Simulation summary

Fe3Pt2 in I4/mmm, on the lattice of Fe3Co2
functional: r2SCAN+rVV10
net magnetic moment: 1.72 μB/atom

orthorhombic Ga₄Sb₄P₅As₃ in Pmm2, #25
functional: WC
density of states within about 0.4 eV of the Fermi level: 0.310 states/eV per atom

monoclinic SnAsO₄F in C2/m, #12
functional: DFT (PBEsol)
mean electron effective mass: 0.41 m_e

Fe3Sn in P63/mmc, -0.5% biaxial strain in the (10-10) plane
functional: DFT (PBEsol)
net magnetic moment: 1.63 μB/atom
observed: unstrained Fe3Sn (P63/mmc): saturation moment per atom = 1.7 μB (single crystal, 2 K, SQUID magnetometry)

triclinic Zr₃CrSi₄C₈ in P1, #1
functional: optB88-vdW
net magnetic moment: 0.04 μB/atom

Sc4Ag4Te7Se in R3m
functional: DFT (PBEsol)
formation energy: -0.72 eV/atom

GdAg2In in Pm-3m
functional: DFT (PBEsol)
energy relative to the Fm-3m order: 159.0 meV/atom
Poisson's ratio (Hill average): 0.401
longitudinal speed of sound in a polycrystal: 3.210 km/s
transverse speed of sound in a polycrystal: 1.307 km/s
elastic Debye temperature: 158.9 K

rhombohedral Co₄Al₃Si in R3, #146, under +1.8% shear between [1-100] and [0001]
functional: DFT (r2SCAN)
density of states within about 0.2 eV of the Fermi level: 0.756 states/eV per atom
energy relative to the unstrained cell: 1.240 meV/atom
shear stress: 1.912 GPa

MoBiF6 in R-3
functional: DFT (PBEsol)
reflectance at 589 nm: 10.32 %
refractive index at 589 nm: 1.876
extinction coefficient at 589 nm: 0.311
refractive index at 193 nm: 1.984
extinction coefficient at 193 nm: 0.545

boron subarsenide (B₆As)
functional: PBEsol+D3(BJ)
calculated smallest direct gap: 2.660 eV
observed: B6As (R-3m): smallest direct gap = 3.46 eV (film, room-temperature spectroscopic ellipsometry)

trigonal Zn₃Sb₂ (trizinc diantimonide) in P-3m1, #164
functional: hybrid DFT (HSE06)
remark: doubtful: it includes the strain energy of another functional's geometry
formation energy: 0.02 eV/atom
observed: Zn3Sb2 (phase not stated): formation enthalpy = -30.5 kJ/mol, or -0.0632 eV/atom (298 K)

TaNO in C2/m, +1.6% biaxial strain in the (100) plane
functional: DFT (PBEsol)
volume: 13.6 Å³/atom
observed: unstrained TaNO (C2/m): volume = 13.51 Å³/atom (diffraction)

BiF3 in P63/mmc
functional: hybrid DFT (HSE06)
lattice constant a: 4.086 Å
lattice constant c: 7.166 Å
density: 8.525 g/cm³
mean distance to the nearest neighbour: 2.349 Å
shortest distance from Bi to its first shell of neighbours: 2.345 Å
longest distance from Bi to its first shell of neighbours: 2.664 Å
observed: BiF3 (cubic, Fm-3m): density = 8.3 g/cm³ (298 K)

rhombohedral RbTaBr₆ in R-3m, #166
functional: hybrid DFT (HSE06)
calculated smallest direct gap: 3.127 eV

rhombohedral MgTi₃Ni₄ in R-3m, #166
functional: DFT (r2SCAN)
calculated band gap: 0.00 eV

rhombohedral In₂NAs in R3m, #160
functional: DFT (r2SCAN)
density: 6.138 g/cm³
mean distance to the nearest neighbour: 2.299 Å
lattice constant a: 3.891 Å
lattice constant c: 19.72 Å
mean distance from the As site to its 4 nearest neighbours: 2.569 Å

trigonal AgNi₃Cu₂ in P-3m1, #164
functional: hybrid DFT (HSE06)
net magnetic moment: 0.45 μB/atom

monoclinic La₂Ti₂O₇ (lanthanum dititanate) in C2/m, #12
functional: hybrid DFT (HSE06)
calculated smallest direct gap: 5.777 eV
observed: La2Ti2O7 (monoclinic perovskite, P21): band gap = 3.8 eV

orthorhombic Fe₃Pt₄In in Pmmm, #47, at the lattice parameters of Fe₃Pt₄Al
functional: hybrid DFT (HSE06)
calculated band gap: 0.00 eV

monoclinic MgCd₂Cl₆ in C2/m, #12, at the lattice parameters of MgZn₂Cl₆
functional: vdW-DF2
mean electron effective mass: 0.39 m_e

cubic Ti₂CrRu in Fm-3m, #225
functional: DFT (LDA)
remark: doubtful
volume: 13.4 Å³/atom

Bi2Ir2O7 in Fd-3m, +0.75% biaxial strain in the (111) plane
functional: WC
volume: 12.6 Å³/atom

HfZr4Zn in P4/mmm, -1.5% biaxial strain in the (100) plane
functional: DFT (r2SCAN)
density of states within about 0.2 eV of the Fermi level: 1.200 states/eV per atom
energy relative to the unstrained cell: 4.352 meV/atom
mean in-plane stress, positive in tension: -2.298 GPa

trigonal BaRhSO₆ in P312, #149
functional: DFT (r2SCAN)
net magnetic moment: 0.11 μB/atom